Calculated properties

r2SCAN+rVV10 predicts that KBa2SnSbH2(CN2) [P3m1] has a mass per unit volume of 3.89 g/cc and an atomisation energy per atom of 4.00 eV per atom.
DFT-r2SCAN predicts that Ge2N2Sn(100) surface [Cmc21] has a VBM depth below vacuum of 4.13 eV.
DFT-PBEsol gives Rh2Te [Pnma] an average volume per atom of 16.5 Å³ per atom.
G0W0@r2SCAN, with spin-orbit coupling where it matters, at 300 K gives theta-Al2O3 [C2/m] a valence-band density of states mass from G₀W₀ of 3.37 m_0.
HSE06+D3 gives OI-TiO2 [Pbca] an average volume per atom of 8.9 Å³ per atom. As measured, TiO2 (P42/mnm) has a volume of 10.39 Å³/atom (diffraction).
DFT-HSE06 predicts that zinc-blende aluminum arsenide [F-43m] has a magnetic moment of 0.00 μ_B/atom.
DFT-r2SCAN predicts that B3NSc3 [P-3m1] (spin-orbit: if heavy) has a r2SCAN resistivity of a square wire of width 8 nm at 300 K, including any spin-orbit correction of 24.9 uOhm cm.
DFT-r2SCAN gives ordered Zr0.5Ti0.5Fe2 [F-43m] a shear modulus G of 86 GPa and an elastic modulus of 214 GPa.
G0W0@r2SCAN gives dicalcium silicide [P63/mmc] an onset energy of fast electron-initiated impact ionization (G0W0) of 2.6 eV, a theoretical Eg (G0W0, as used in the ionization rates) of 0.78 eV, an onset energy of fast impact ionization for holes (G0W0) of 1.8 eV and a G0W0 electron lifetime at 15 eV above the CBM of 0.24 fs. In experiments on Ca2Si (Pnma), the band gap is 0.9 eV (298 K, from conductivity slope or optical absorption edge, not stated which).
r2SCAN+U predicts that MgVO2 [P4/mmm] has a shear modulus G of 112 GPa and an elastic modulus of 277 GPa.
DFT-PBEsol predicts that iron diantimonide(010) surface [Pnnm] (NSP calculation) has a surface formation energy of 1.27 J m⁻².
r2SCAN+rVV10 gives the (110) surface of Bi2Sn3Te6 [C2/m] a surface formation energy of 0.31 J m⁻².